[r2SCAN] VRh (Cmcm, No. 63): volume = 13.4 Å³/atom; vs experimental value: VRh (P4/mmm): volume = 13.58 Å³/atom (diffraction)
[PET-OMat-S+D3(BJ) (machine-learned potential)] Te2AsPI2 (Pm, No. 6): volume = 30.5 Å³/atom
[HSEsol] ScGe (Cmcm): volume = 18.5 Å³/atom
[PBEsol] Ti3Ta3C4N2 (P4mm, No. 99): volume = 10.3 Å³/atom
[rVV10] WMo2S4Te2 (Cm, No. 8), uniaxial [010] strain of +1%: volume = 21.3 Å³/atom
[r2SCAN] Zr2ZnN (R-3m, No. 166): volume = 16.1 Å³/atom
[PET-OMat-S (machine-learned potential)] VZn2Al (C2/m, No. 12): volume = 14.1 Å³/atom
[r2SCANh] SrOs2O6 (P-31m, No. 162), biaxially strained by +1.5% in the (0001) plane: volume = 13.9 Å³/atom
[r2SCAN] Hf2ZrTi3N6 (C2/m, No. 12), at 3 gigapascals: volume = 10.6 Å³/atom
[r2SCAN] ordered MgAgGaSe0.5S2.5 (P1, No. 1): volume = 22.5 Å³/atom
[LDA] L10 NiFe (P4/mmm, No. 123), biaxially strained by +0.5% in the (110) plane: volume = 10.5 Å³/atom; vs experimental value: unstrained NiFe (P4/mmm): volume = 11.49 Å³/atom (diffraction)
[HSE06] LuAgCuZn3 (Amm2, No. 38): volume = 17.0 Å³/atom
[vdW-DF-cx] ordered CdSe0.8Te0.2 (R3m, No. 160): volume = 29.9 Å³/atom
[Stillinger-Weber (force field)] ordered HgSe0.5S0.5 (Cmmm, No. 65): volume = 28.7 Å³/atom
[MACE-MPA-0 (machine-learned potential)] Sc2InGaN4 (R3m): volume = 11.4 Å³/atom
[r2SCAN+rVV10] TaCu (P4/mmm, No. 123): volume = 14.7 Å³/atom
[LDA] rock-salt SnTe (Fm-3m, No. 225), uniaxial [001] strain of -0.75%: volume = 30.7 Å³/atom; vs experimental value: unstrained SnTe (Fm-3m): volume = 31.45 Å³/atom (diffraction)
[PBEsol] SrPtO3 (Imma), -1% biaxial strain in the (100) plane: volume = 12.2 Å³/atom
[HSE06+D3] CO2 (P42/mnm, No. 136), at 6 gigapascals: volume = 11.1 Å³/atom; vs experimental value: CO2 (Pa-3) at ambient pressure: volume = 14.82 Å³/atom (150 K, diffraction)
[SCAN+rVV10] YAlO3 (Imma, No. 74): volume = 10.0 Å³/atom; vs experimental value: YAlO3 (P63/mmc): volume = 12.34 Å³/atom (diffraction)
[PBEsol] Cd5Se3Te2 (Imm2), +1.6% biaxial strain in the (010) plane: volume = 30.9 Å³/atom
[HSE06] Ti3Nb2Pd (P4/mmm, No. 123): volume = 16.7 Å³/atom
[HSE12s] Ga2B3As3Sb2 (Imm2, No. 44), at 16 gigapascals: volume = 16.5 Å³/atom
[rev-vdW-DF2] PbSnS2 (Amm2): volume = 24.8 Å³/atom